First-principles data

- tetragonal MoCu2Al intermetallic (P4/mmm): GGA-PBEsol resistivity times mean free path, ρλ (mean over directions) 12.55 10⁻¹⁶ Ω m², resistivity times mean free path, ρλ (in the basal plane) 12.50 10⁻¹⁶ Ω m², resistivity times mean free path, ρλ (along c) 12.64 10⁻¹⁶ Ω m², Poisson's ratio (Hill average) 0.297, longitudinal speed of sound in a polycrystal 6.087 km/s, transverse speed of sound in a polycrystal 3.270 km/s
- orthorhombic tantalum niobium nitride TaNbN2 (Fmmm): PET-OMAD-S (machine-learned potential) shear modulus (Hill average) 156.6 GPa, Young's modulus (Hill average) 395.4 GPa, highest zone-centre vibration of the computed cell 720.9 cm⁻¹, Poisson's ratio (Hill average) 0.263, longitudinal speed of sound in a polycrystal 6.955 km/s, transverse speed of sound in a polycrystal 3.946 km/s
- cubic TiPtZnIn intermetallic (F-43m): GGA-PBEsol energy of formation -0.44 eV/atom
- monoclinic MgAg2Al2 intermetallic (C2/m), +1.2% biaxial strain in the (001) plane: GGA-PBEsol volume 17.3 Å³/atom
- orthorhombic Hf5Sc3In intermetallic (Fmm2): GGA-PBEsol density of states within about 0.4 eV of the Fermi level 1.230 states/eV per atom, shear modulus (Hill average) 41.55 GPa, Young's modulus (Hill average) 107.9 GPa, highest zone-centre vibration of the computed cell 217.0 cm⁻¹, energy of mixing from Sc8In and Hf8In in the I4/mmm structure 31.29 meV/atom, Poisson's ratio (Hill average) 0.298
- tetragonal strontium iridium hydride Sr2IrH5 (I4mm), +3.6% uniaxial strain along [001], other dimensions held: GW (G0W0@HSE06) computed band gap 1.96 eV
- orthorhombic Mg2GeO4 (Imma), on the lattice of Mg2ZrO4: HISS+SOC computed smallest direct gap 4.997 eV; vs lab value: Mg2GeO4 (spinel, Fd-3m): optical gap = 5.1 eV (film, spectroscopic ellipsometry)
- trigonal VMo2S5Se (P3m1): rVV10 elastic constant C13 16.48 GPa, elastic constant C33 50.48 GPa, elastic constant C44 14.11 GPa, largest spin moment on one atom 0.763 μB, Poisson's ratio (Hill average) 0.247
- hexagonal calcium gold silicide CaAuSi2 (P6_3/mmc): SOGGA volume 19.5 Å³/atom
- monoclinic Zn2HgPI3 (Pm): r2SCAN meta-GGA mean distance from the P site to its 4 nearest neighbours 2.362 Å
- tetragonal Al3PSb2 (I-4m2): GGA-PBEsol volume 25.9 Å³/atom
- Hf4RhIn (P4/mmm): rev-vdW-DF2 density of states within about 0.2 eV of the Fermi level 0.642 states/eV per atom
- orthorhombic H2I3 (Fdd2): rVV10 lattice constant b 25.30 Å, lattice constant c 15.53 Å, density 4.209 g/cm³
- orthorhombic NiSi (Pnma), -3% uniaxial strain along [001], other dimensions held: PET-OMAD-S (machine-learned potential) energy relative to the unstrained cell 7.492 meV/atom, uniaxial stress, positive in tension -6.886 GPa
- 1T-TaSe2 (P-3m1), +2% uniaxial strain along [1-100]: DFT-LDA volume 20.5 Å³/atom; vs lab value: unstrained TaSe2 (P63/mmc): volume = 21.75 Å³/atom (diffraction)
- tetragonal MgTi2Zn intermetallic (P4mm): r2SCAN+SOC density of states within about 0.2 eV of the Fermi level 0.775 states/eV per atom, mean Fermi velocity 2.937 10⁵ m/s